Cr5 V4 in I4/mmm, No. 139, (1 1 0) facet, 18.3 Å film by mBEEF => density of states within about 0.2 eV of the Fermi level 0.832 states/eV per atom
Ag12 In1 Sn3 in P4/mmm, No. 123, neutral Ag vacancy (VAg) (site 3 of 5), 32-atom cell by TM => density of states within about 0.4 eV of the Fermi level 0.347 states/eV per atom
Co1 Pt4 in R-3m, No. 166, (10-11) facet, 9.4 Å film by PBEsol => net moment 0.56 μB/atom
S5 Se1 Sn2 Zr1 in Cm, No. 8, Cl-for-S substitution (ClS) (site 2 of 5), 1 in 15 by HSE06+D3(BJ) => calculated widest gap near the Fermi level 0.961 eV, calculated gap between filled and empty levels 0.000 eV
Bi1 In2 Sb1 Te6 in Pm, No. 6 by r2SCAN+D3(BJ) => volume 32.7 Å³/atom
SiP in R-3m by HISS => calculated band gap 1.48 eV; vs experiment: SiP (Cmc21): band gap = 1.71 eV
S2 Se1 Zn3 in Cmc21, No. 36, In-for-Zn substitution (InZn) (site 3 of 3), 16.7% In by LDA (remark: doubtful) => net spin moment of the cell 0.254 μB, largest spin moment on one atom 0.046 μB
Al1 Ir1 Rh1 Zn1 in F-43m, No. 216 by PBEsol => lowest optical phonon at the zone centre (negative if imaginary) 176.7 cm⁻¹
Al1 Cu1 Pd1 Zn1 in P4mm, No. 99 by r2SCAN+D3(BJ) => volume 13.1 Å³/atom
SrCoSi in P4/nmm, (100) surface, 7.7 Å film by mBEEF => density of states within about 0.2 eV of the Fermi level 0.857 states/eV per atom
As2 Cs1 Na2 Rb3 in P3m1, No. 156 by GW (G₀W₀@r2SCAN) => calculated band gap 0.75 eV
Ba2 O2 Se1 Te1 Zn2 in P3m1, No. 156, (11-20) facet, 8.4 Å film by HISS+SOC => calculated smallest direct gap 3.191 eV
Pb1 Se2 Sn1, neutral antisite Pb on the Se sublattice (PbSe) (next to 3 Pb) in a sheet, 36-atom cell, from the pure elements by HSE06 (remark: doubtful: it includes the strain energy of another functional's geometry) => defect formation energy 1.94 eV
Mo3 Ta2 in P4/mmm, No. 123, (1 0 1) facet, 12.5 Å film by r2SCAN => density of states within about 0.2 eV of the Fermi level 0.770 states/eV per atom
Ac1 Cu1 O1 S1 in P4/nmm, No. 129 by PBEsol => volume 17.5 Å³/atom
Mo1 N2 Ti3 in C2/m, No. 12, (1 0 0) facet, 12.7 Å film by PBEsol => density of states within about 0.2 eV of the Fermi level 0.690 states/eV per atom